bismuth monotelluride (BiTe) in Fm-3m, +1% biaxial strain in the (110) plane / DFT-PBE / volume per atom: 35 Å³ per atom; vs observed: unstrained BiTe (Fm-3m): volume 33.85 Å³/atom (diffraction)
TlCuBa2O5 in P4/mmm, +1% biaxial strain in the (001) plane / MACE-MPA-0 (machine-learned potential) / volume per atom: 16 Å³ per atom; vs observed: unstrained TlCuBa2O5 (P4/mmm): volume 15.71 Å³/atom (diffraction)
2H-CuAlO2 in P63/mmc / DFT-PBE / volume per atom: 10 Å³ per atom; vs observed: volume 9.99 Å³/atom (diffraction)
Al2Cu2Ti3 in I4mm, -3% biaxial strain in the (001) plane / DFT-PBEsol / volume per atom: 14 Å³ per atom
CdTiO3 in Imma / CHGNet 0.3.0 (machine-learned potential) / volume per atom: 11 Å³ per atom; vs observed: CdTiO3 (Pna21): volume 11.03 Å³/atom (diffraction)
Mn6MoO12 in R-3 / PBE+U / volume per atom: 11 Å³ per atom
CuCr2S4 in P2/m / SevenNet-0 (machine-learned potential) / volume per atom: 17 Å³ per atom; vs observed: CuCr2S4 (Fd-3m): volume 16.86 Å³/atom (diffraction)
Na2TiWO6 in R3, -1.5% uniaxial strain along [11-20] / SevenNet-l3i5 (machine-learned potential) / volume per atom: 12 Å³ per atom
NbTaYLaO8 in P2 / DFT-PBE / volume per atom: 13 Å³ per atom
aluminium diboride (AlB2) in P6/mmm, +1.5% biaxial strain in the (10-10) plane / rSCAN / volume per atom: 9 Å³ per atom
Cd3ZnTe4 in Cm / DFT-PBE / volume per atom: 34 Å³ per atom
Fe3InO6 in R3 / SevenNet-l3i5 (machine-learned potential) / volume per atom: 11 Å³ per atom
WMoN2 in P-6m2 / DFT-PBE / volume per atom: 10 Å³ per atom
wurtzite cadmium monosulfide, at 3 GPa / rev-vdW-DF2 / volume per atom: 25 Å³ per atom; vs observed: CdS (P63mc) at ambient pressure: volume 25.12 Å³/atom (diffraction)
GaCo4AuS8 in F-43m, at 4 GPa / PET-OMat-S (machine-learned potential) / volume per atom: 16 Å³ per atom
PdCo in Pm-3m / MACE-MPA-0 (machine-learned potential) / volume per atom: 14 Å³ per atom
lithium iodide (LiI) in Fm-3m, at 3 GPa / r2SCAN+D3(BJ) / volume per atom: 24 Å³ per atom; vs observed: LiI (Fm-3m) at ambient pressure: volume 27.00 Å³/atom (diffraction)
ordered Ba0.5Ca0.5TiO3 in P4/mmm, +1.6% uniaxial strain along [110] / DFT-r2SCAN / volume per atom: 12 Å³ per atom
NiPd2PtGe4 in Pm, -1.5% biaxial strain in the (001) plane / DFT-PBE / volume per atom: 16 Å³ per atom
CoFe3B4 in Pm, -1.2% uniaxial strain along [010] / DFT-PBEsol / volume per atom: 8 Å³ per atom
WNb2Ta2B5 in R-3m / DFT-PBEsol / volume per atom: 12 Å³ per atom
Ba8NBi4F in C2/m, +0.5% uniaxial strain along [001] / DFT (LDA) / volume per atom: 36 Å³ per atom
MoPbLi2Se4 in Pmm2, at 2 GPa / MACE-MPA-0 (machine-learned potential) / volume per atom: 22 Å³ per atom
ordered Mg0.5Cd0.5Sc2Al in R-3m / PET-OMat-S (machine-learned potential) / volume per atom: 21 Å³ per atom